DFT results

Zn2Sc (P6/mmm, hexagonal) by DFT (r2SCAN) → net spin moment 0.0 μB/atom
Pb3NaCl7 (Cmcm, orthorhombic) by r2SCAN+rVV10 → net spin moment 0.0 μB/atom
Ni3Cu3Li4Te2O16 (C2, monoclinic) by DFT (r2SCAN) → net spin moment 0.0 μB/atom
HfPd23Sr8O32 (I-4m2, tetragonal) by DFT (r2SCAN) → net spin moment 0.0 μB/atom
ScLi3O3 (R-3, rhombohedral) by DFT (r2SCAN) → net spin moment 0.0 μB/atom
GdMgPt (P-62m) by DFT (r2SCAN) → net spin moment 2.5 μB/atom; vs observed: net moment = 2.41 μB/atom
Ge3VS8F48 (P-1, triclinic) by r2SCAN+rVV10 (remark: the magnetic order is undecided) → net spin moment 0.0 μB/atom
Ba3ScBi3 (Cmce) by HSEsol → net spin moment 0.0 μB/atom